DFT results

## VNiB2 (#62)
GGA-PBE results
theoretical band gap: 0.0 eV

## V2O3(OH) (#4)
r²SCAN+U+rVV10 results
density: 4.50 g/cm³
energy above competing phases: 14 meV/atom

## CuHg2Te2I (#36)
r²SCAN+rVV10 results
net moment: 0.0 μB per atom

## Ba2SnS4 (#40)
GGA-PBE results
energy of formation: -1.5 eV per atom

## UPt2GaSi (#129), temperature: 1200
PET-OMat, by classical dynamics at 300 K results
linear thermal expansion at 300 K in dynamics under a universal potential: 15.1 10⁻⁶/K

## tetragonal TlSe
GGA-PBE results
density: 7.73 g/cm³
energy above competing phases: 17 meV/atom
cohesive energy: 2.59 eV/atom
experimental value: density 8.2 g/cm³ (tetragonal)

## Mg2Be3F10 (#25)
GGA-PBE results
volume: 24 Å³ per atom

## solid hydrogen peroxide (H2O2) (#92), compare: mixture
RPBE results
volume in RPBE: 11.33 Å³ per atom
formation energy in RPBE: -0.415 eV per atom
experimental value: volume 8.24 Å³/atom (diffraction)